At the r²SCAN+rVV10 level, GdFrS4 [P4/nbm] shows a calculated minimum direct band gap of 1.52 eV and a calculated band gap in the presence of spin-orbit coupling of 1.43 eV. According to r²SCAN+rVV10, GaFrS2 [C2/c] has a calculated minimum direct band gap of 3.56 eV, a calculated band gap in the presence of spin-orbit coupling of 3.55 eV and a calculated smallest direct gap including spin–orbit coupling (SOC) of 3.56 eV. At the HSE06 level, Sn2SrSe3 [Immm] shows a calculated minimum direct band gap of 1.10 eV, a calculated band gap in the presence of spin-orbit coupling of 0.88 eV and a calculated smallest direct gap including spin–orbit coupling (SOC) of 0.94 eV. At the r²SCAN+rVV10 level, C12H16Cl6N2O3 [P2/c] shows a calculated minimum direct band gap of 4.06 eV. At the HSE06 level, CaBi2F12 [P-1] shows a calculated minimum direct band gap of 4.99 eV, a calculated band gap in the presence of spin-orbit coupling of 5.03 eV and a calculated smallest direct gap including spin–orbit coupling (SOC) of 5.03 eV. At the GW (G0W0 from r²SCAN) level, Au2BaF8 [I-4] shows a calculated minimum direct band gap of 6.78 eV, a renormalisation factor Z at the valence-band maximum of 0.79, a QP weight at the CBM of 0.81, a calculated band gap in the presence of spin-orbit coupling of 6.57 eV and a calculated smallest direct gap including spin–orbit coupling (SOC) of 6.57 eV. At the HSE06 level, SnNp2Rb2Se6 [C2/m] shows a calculated minimum direct band gap of 1.40 eV. According to HSE06, Na6GaAs3 [P-1] has a calculated minimum direct band gap of 1.33 eV and a calculated band gap in the presence of spin-orbit coupling of 1.29 eV. According to r²SCAN+rVV10, CuCsBrCl [Cmcm] has a calculated minimum direct band gap of 2.01 eV. At the r²SCAN level, HfLi2K2Se4 [C2/m] shows a calculated minimum direct band gap of 1.41 eV and a calculated band gap in the presence of spin-orbit coupling of 1.34 eV. According to r²SCAN+rVV10, Sr2AuAs [R-3m] has a calculated minimum direct band gap of 0.60 eV and a calculated band gap in the presence of spin-orbit coupling of 0.26 eV. At the HSE06 level, MnLi5I8 [Cmmm] shows a calculated minimum direct band gap of 0.42 eV. At the HSE06 level, CdIBr2 [P-1] shows a calculated minimum direct band gap of 1.84 eV, a calculated band gap in the presence of spin-orbit coupling of 1.70 eV and a calculated smallest direct gap including spin–orbit coupling (SOC) of 1.70 eV. According to HSE06, SrAg2Rb2Cl6 [C2/m] has a calculated minimum direct band gap of 4.46 eV and a calculated band gap in the presence of spin-orbit coupling of 4.35 eV. At the HSE06 level, chalcostibite CuSbS2 [Pnma] shows a calculated minimum direct band gap of 1.68 eV, a calculated band gap in the presence of spin-orbit coupling of 1.61 eV and a calculated smallest direct gap including spin–orbit coupling (SOC) of 1.64 eV. In the lab, it shows a smallest direct gap of 1.41 eV (orthorhombic chalcostibite, powder, UV-VIS-NIR diffuse reflectance) and a band gap of 1.5 eV (approximate). At the GW (G0W0 from r²SCAN) level, ordered ZnTe0.5Se0.5 [Cm] shows a calculated minimum direct band gap of 2.36 eV, a renormalisation factor Z at the valence-band maximum of 0.79, a QP weight at the CBM of 0.81, a calculated band gap in the presence of spin-orbit coupling of 2.19 eV and a calculated smallest direct gap including spin–orbit coupling (SOC) of 2.19 eV. As measured, ZnTe0.5Se0.5 (alloy, F-43m) has a band gap of 2.3 eV.